Calculated properties

PET-OMat-S (machine-learned potential) gives Zn6IrCdBa (space group No. 156) a volume per atom of 19.5 Å^3/atom.

r2SCAN+rVV10 predicts that VBaO3 (space group No. 65) has a volume per atom of 12.0 Å^3/atom.

rMS-RPBEl predicts that AuSb (space group P21/m) has a volume per atom of 22.1 Å^3/atom.

HISS predicts that Ba2Ni4Sn3Bi (space group P-4m2) has a volume per atom of 22.3 Å^3/atom.

HSE06 predicts that ScCd2CuTe4 (space group No. 5) has a volume per atom of 33.0 Å^3/atom.

LDA gives Ag3AsO3 (space group No. 161) a volume per atom of 13.3 Å^3/atom.

MACE-MPA-0 (machine-learned potential) predicts that Cd3Zn2Se3Te2 (space group R3m) (at 1 GPa) has a volume per atom of 23.5 Å^3/atom.

MACE-MPA-0 (machine-learned potential) gives NiPt4Fe5 (space group No. 47) a volume per atom of 13.6 Å^3/atom.

MACE-MPA-0 (machine-learned potential) predicts that Cr2Hf3C2N3 (space group No. 160) has a volume per atom of 10.6 Å^3/atom.

PET-OMat-S (machine-learned potential) predicts that BaEr2MnO5 (space group Immm) has a volume per atom of 14.4 Å^3/atom.

HSE06 predicts that Ga3MgSr2 (space group No. 8) has a volume per atom of 25.6 Å^3/atom.

SevenNet-l3i5 (machine-learned potential) gives Cr2Sc2CSi2 (space group No. 12) (+3% strain applied along the [001] axis) (remark: doubtful: it relaxed to a cell whose proportions differ from the given one's by over 8%) a volume per atom of 14.1 Å^3/atom.

PBEsol predicts that Cr3Mo5 (space group No. 65) has a volume per atom of 13.9 Å^3/atom.

SevenNet-l3i5 (machine-learned potential) gives NiBaGe3 (space group No. 107) a volume per atom of 20.9 Å^3/atom.

r2SCAN gives VTi2ScO6 (space group No. 146) (ordered R3 structure with 62% unlike-atom pairs) a volume per atom of 10.8 Å^3/atom.

HSE03 predicts that Re2Sc2BC2 (space group No. 1) has a volume per atom of 12.9 Å^3/atom.

r2SCAN predicts that PtNiF6 (space group No. 149) has a volume per atom of 11.5 Å^3/atom. Experiment gives PtNiF6 (R-3) a volume of 12.00 Å³/atom (diffraction).

SCAN predicts that K2TiBr4I2 (space group C2/m) (at 6 GPa) has a volume per atom of 27.6 Å^3/atom.

Stillinger-Weber (force field) gives Hg2Cd2S2TeSe (space group P1) a volume per atom of 27.7 Å^3/atom.

optPBE-vdW predicts that NbSn3Se6Te2 (space group P3m1) has a volume per atom of 27.5 Å^3/atom.

BEEF-vdW gives Zn17Y2 (space group No. 166) (biaxial ε_∥ = +1.2%, (0001) plane) a volume per atom of 16.7 Å^3/atom. Experiment gives unstrained Zn17Y2 (R-3m) a volume of 16.07 Å³/atom (diffraction).

PBEsol gives Ca2GeAs2 (space group No. 36) a volume per atom of 23.7 Å^3/atom.

SCAN+rVV10 gives YNaGe2S4 (space group P2/m) a volume per atom of 20.9 Å^3/atom.

r2SCAN+D3(BJ) predicts that TiSe5 (space group Cmcm) (+2.4% biaxial strain in the (010) plane) has a volume per atom of 25.1 Å^3/atom.

PBEsol gives TiWPt2Si2 (space group P21/m) a volume per atom of 14.4 Å^3/atom.

r2SCAN gives Zr2TiHfO2 (space group No. 1) a volume per atom of 14.9 Å^3/atom.

r2SCAN gives Zn6Fe (space group No. 225) (nonmagnetic calculation) a volume per atom of 14.1 Å^3/atom.

LDA predicts that Sn4InPd (space group No. 123) has a volume per atom of 25.3 Å^3/atom.

SevenNet-0 (machine-learned potential) predicts that In2Sc2YN5 (space group No. 160) has a volume per atom of 12.7 Å^3/atom.

MACE-MPA-0 (machine-learned potential) gives MnFe3N4 (space group Pc) a volume per atom of 9.5 Å^3/atom.

HISS gives FeCo2Zn (space group Fm-3m) a volume per atom of 12.7 Å^3/atom.

HSE06 predicts that Ba2SrCaSe3S (space group Pm) has a volume per atom of 31.5 Å^3/atom.